K2RuCl3Br3 [R3m], +2% biaxial strain in the (0001) plane by DFT (PBE) → average DOS within approximately ±0.2 eV of the Fermi level 0.661 states/eV per atom, spin polarization around the Fermi energy -99.99 %, maximum local spin moment 1.427 μB, strain energy 1.246 meV atom⁻¹, average in-plane stress (σ$_{xx}$ + σ$_{yy}$)/2 (tensile > 0) 0.371 GPa
α-potassium acid fluoride, -0.75% uniaxial strain along [110] by DFT (PBEsol) → volume per atom 13.3 Å3/atom [measured: unstrained KHF2 (I4/mcm): volume 13.68 Å³/atom (diffraction)]
GeTi3O8 [P312], -3% uniaxial strain along [0001] by GFN1-xTB (tight binding) → conduction-band effective mass 2.27 m₀
trigonal ordered ZnSe$_{0.5}$Te$_{0.5}$ [P3m1, #156], -1.5% biaxial strain in the (11-20) plane, other dimensions held by DFT (PBEsol) → computed minimum direct energy gap 0.520 eV [measured: unstrained ZnSe0.5Te0.5 (alloy, F-43m): band gap 2.12 eV]
Ru [Im-3m] by optB88-vdW → average DOS within approximately ±0.2 eV of the Fermi level 2.090 states/eV per atom, average electron speed at the Fermi level 3.533 10⁵ m/s
hexagonal BaTiGa$_4$ [P6/mmm, #191] by DFT (PBEsol) (remark: doubtful) → average nearest-neighbor distance 2.724 Å, a 4.313 Å, lattice constant c 7.853 Å
monoclinic Ga$_2$Al$_2$As$_3$Bi [Pm, #6], +0.5% uniaxial strain along [100] by DFT (PBE) → volume per atom 26.0 Å3/atom
tetragonal YLuV$_2$O$_8$ [I$\bar{4}$m2, #119], +3% biaxial strain in the (001) plane, other dimensions held by PET-OMAD-S+D3(BJ) (machine-learned potential) → strain energy 18.69 meV atom⁻¹, average in-plane stress (σ$_{xx}$ + σ$_{yy}$)/2 (tensile > 0) 7.111 GPa
hexagonal Pt$_6$GeSi$_2$ [P$\bar{6}$, #174], +2% uniaxial strain along [0001], other dimensions held by r2SCAN meta-GGA → computed VBM–CBM gap 0.00 eV
argutite (germanium(IV) oxide) by RPBE (remark: doubtful: it includes the strain energy of another functional's geometry) → total-energy difference E − E_Pbcn -41.34 meV atom⁻¹
InSbTe$_3$, 2D sheet, -0.75% biaxial strain in its plane by PBEsol+D3+SOC (remark: doubtful) → VBM depth below vacuum 4.67 eV
tetragonal La$_2$S$_2$Te [I4/mmm, #139] by GW (G0W0@PBE) → computed VBM–CBM gap 1.91 eV
RuCo3GeSi3 [R3], -1.5% biaxial strain in the (0001) plane by DFT (PBEsol) → volume per atom 11.4 Å3/atom
orthorhombic ordered Sc$_{0.8}$Ga$_{0.2}$N [Immm, #71], on the lattice of Sc4InN5 by DFT (PBEsol) → shear sound speed (polycrystalline) 5.046 km s⁻¹, Debye temperature Θ$_D$ from the average sound velocity 737.5 K
Pb3F5I [Cmc21], +3.6% shear strain between [010] and [100] by DFT (PBEsol) → hole effective mass m$_h$* harmonically averaged over directions 1.370 m₀, strain energy 0.295 meV atom⁻¹, shear stress τ 0.177 GPa
AuAgTe4 [P2/c] by DFT (PBE) → formation energy per atom -0.08 eV per atom
cubic Y$_2$FeAlO$_6$ [Fm$\bar{3}$m, #225] by PBE+U → magnetic moment per atom 0.50 μB/atom
thortveitite-type scandium pyrosilicate by DFT (PBEsol) → shortest Sc–neighbor distance in the first coordination shell 2.078 Å, maximum first-shell Sc–neighbour separation r$_{max}$ 2.175 Å
SnBiSbTe$_4$, 2D sheet by DFT-LDA → VBM depth below vacuum 5.07 eV
cubic rubidium chloride [Pm$\bar{3}$m, #221], +2.4% biaxial strain in the (110) plane by rSCAN → computed minimum direct energy gap 5.660 eV [measured: unstrained RbCl (NaCl type, Fm-3m): band gap 8.2 eV]
cubic KBaHfNbO$_6$ [F$\bar{4}$3m, #216] by MACE-MPA-0 (machine-learned potential) → min. optical phonon freq. at Γ (imag. as negative) 114.2 cm-1
rhombohedral ordered In$_{0.5}$Ga$_{0.5}$S [R3m, #160], on the lattice of InGaSe2 by PBE+D3(BJ) → min. optical phonon freq. at Γ (imag. as negative) 54.55 cm-1
Na3As-type tripotassium arsenide [P6$_3$/mmc, #194] by PET-OMAD-S (machine-learned potential) → C$_{44}$ 5.09 GPa, Poisson's ratio ν$_H$ in the Hill approximation 0.289, longitudinal sound speed in the polycrystalline material 3.179 km s⁻¹, shear sound speed (polycrystalline) 1.730 km s⁻¹, Debye temperature Θ$_D$ from the average sound velocity 173.3 K
monoclinic Ga$_3$B$_3$N$_5$As [Cm, #8], +2.4% uniaxial strain along [100] by DFT (PBE) (remark: doubtful: the gap is so narrow that the bands may be inverted) → conduction-band effective mass 0.34 m₀
tetragonal Ba$_2$InAsO$_6$ [P4/mmm, #123] by DFT (PBEsol) (remark: without LO-TO splitting) → maximum zone-center phonon frequency (no LO-TO splitting) 718 cm-1
rhombohedral ordered GaAs$_{0.8}$Sb$_{0.2}$ [R3m, #160] by MACE-MPA-0+D3(BJ) (machine-learned potential) → volume per atom 23.9 Å3/atom
zinc-blende Si$_{0.5}$Ge$_{0.5}$ by DFT (PBEsol) → relative energy vs. I212121 ordering 10.78 meV atom⁻¹
Al2ZrO5 [Cmcm] by DFT (PBEsol) → formation energy per atom -3.20 eV per atom
3R-copper indium oxide, +1% biaxial strain in the (10-10) plane, other dimensions held by PET-OMat-S (machine-learned potential) → strain energy 2.760 meV atom⁻¹, average in-plane stress (σ$_{xx}$ + σ$_{yy}$)/2 (tensile > 0) 3.047 GPa
MgHgZn2S4 [P3m1] by HSE06@PBE → computed VBM–CBM gap 1.89 eV
trigonal ordered Zr$_{0.5}$Ti$_{0.5}$S$_2$ [P$\bar{3}$m1, #164], -1.2% biaxial strain in the (0001) plane by PBE+D3(BJ) → a 3.467 Å, lattice constant c 11.27 Å, calculated density 3.784 g/cm^3, average nearest-neighbor distance 2.479 Å, shortest S–neighbor distance in the first coordination shell 2.433 Å, maximum first-shell S–neighbour separation r$_{max}$ 2.524 Å
hexagonal scandium orthoaluminate [P6$_3$/mmc, #194] by MACE-MPA-0+D3(BJ) (machine-learned potential) (remark: without LO-TO splitting) → maximum zone-center phonon frequency (no LO-TO splitting) 773 cm-1